Calculated properties

Within r2SCAN meta-GGA, NiSi2P3 in Imm2 is found to have a formation energy of -0.32 eV per atom.

Within DFT (PBEsol), LaH in Fm-3m is found to have a formation energy of -0.50 eV per atom.

Within HSE06 hybrid DFT, MgBeAs4 in F222 is found to have a formation energy of -0.22 eV per atom.

Within DFT-LDA, CaZn in Pm-3m is found to have a formation energy of -0.24 eV per atom.

Within r2SCAN+rVV10, PtSnSe in Pmn21 is found to have a formation energy of -0.63 eV per atom.

Within r2SCAN meta-GGA, K2Zn(N3)4 in I-42m is found to have a formation energy of 0.09 eV per atom.

Within r2SCAN+rVV10, ScRhSi in Pnma is found to have a formation energy of -1.18 eV per atom.

When Cs2UO4 (I4/mmm) is measured, the formation enthalpy is -1930 kJ/mol (298.15 K, solution calorimetry). Cs2UO4 in I4/mmm was studied in r2SCAN+rVV10, where its formation energy equals -2.89 eV per atom.

Ge2TeSe in R3m was studied in r2SCAN+rVV10, where its formation energy equals -0.10 eV per atom.

CsH2F3 in Imm2 was studied in r2SCAN meta-GGA, where its formation energy equals -2.18 eV per atom.

SeI2 in P42/mnm was studied in rev-vdW-DF2, where its formation energy equals 0.11 eV per atom.

Within DFT (PBEsol), Hf3Mo3GeAs2 in P-62m is found to have a formation energy of -0.66 eV per atom.

Within r2SCAN+rVV10, BaCrS2 in P4/nmm is found to have a formation energy of -1.67 eV per atom.

Within r2SCAN meta-GGA, LiTi3N4 in Cmmm is found to have a formation energy of -1.72 eV per atom.

Hg2MoO4 in P2/c was studied in r2SCAN meta-GGA, where its formation energy equals -1.35 eV per atom.

LiInSi2O6 in C2/c was studied in r2SCAN meta-GGA, where its formation energy equals -2.66 eV per atom.

AgCdI3 in Cc was studied in HSE06 hybrid DFT, where its formation energy equals -0.60 eV per atom.

Dy3Rh2PdBi3 in P-62m was studied in r2SCAN meta-GGA, where its formation energy equals -0.83 eV per atom.

ScTi2N3 in P63/mmc was studied in r2SCAN meta-GGA, where its formation energy equals -1.95 eV per atom.

ZrTi3H4 in Pmmm was studied in r2SCAN meta-GGA, where its formation energy equals -0.41 eV per atom.

CsNaCdO2 in I-4m2 was studied in r2SCAN meta-GGA, where its formation energy equals -1.26 eV per atom.

Within HSE06 hybrid DFT, pyrochlore Tl2Mn2O7 is found to have a formation energy of -1.16 eV per atom.

Within r2SCAN meta-GGA, Ca2IrH6 in Fm-3m is found to have a formation energy of -0.67 eV per atom.

Within r2SCAN+rVV10, Cs2NiSb2 in Cmmm is found to have a formation energy of -0.44 eV per atom.

Ti2Sn in P63/mmc was studied in DFT (PBEsol), where its formation energy equals -0.39 eV per atom.

CaMg2Cu2 in I4/mmm was studied in r2SCAN meta-GGA, where its formation energy equals -0.06 eV per atom.

Within DFT (PBEsol), Sc2Rh4IrP2 in P4/mmm is found to have a formation energy of -0.98 eV per atom.

Within r2SCAN+D4, GaONCl4 in P1 is found to have a formation energy of -0.83 eV per atom.

NaZnP in P4/nmm was studied in optB86b-vdW, where its formation energy equals -0.43 eV per atom.

Within r2SCAN+rVV10, Rb2Zn10P3I13 in Cm is found to have a formation energy of -0.72 eV per atom.

Within r2SCAN+rVV10, NaCuTe in P63/mmc is found to have a formation energy of -0.57 eV per atom.

Within r2SCAN+D4, NbS2BrCl in Cm is found to have a formation energy of -1.03 eV per atom.